Simulation summary

At the bond-order (force field) level, wurtzite ZnTe (P63mc) shows an atomic volume of 27.4 Å3/atom. When it is measured, the volume is 27.59 Å³/atom (diffraction). At the GGA-PBE level, the (010) orthorhombic ordered Na₀.₅Li₀.₅H₂N surface (Fdd2) (10.5 Å thick film) shows a conduction band minimum below the vacuum level of 1.51 eV. According to r²SCAN, a neutral vacant selenium site (site 2 of 3) in a sheet of As₂Se₃ (calculated in a cell of 30 atoms) has a VBM depth below vacuum of 4.94 eV. According to rSCAN, a sheet of ZrSSe (P3m1) (2 layers) (remark: doubtful) has a conduction band minimum below the vacuum level of 5.27 eV.